Compound & Symmetry & Case & Method & Mean atomic volume [Å³/atom] & experiment \\
\hline
bcc Fe & Im-3m & at 8 GPa & EAM (force field) & 11 & Fe (Im-3m) at ambient pressure: volume = 11.70 Å³/atom (8 K, diffraction) \\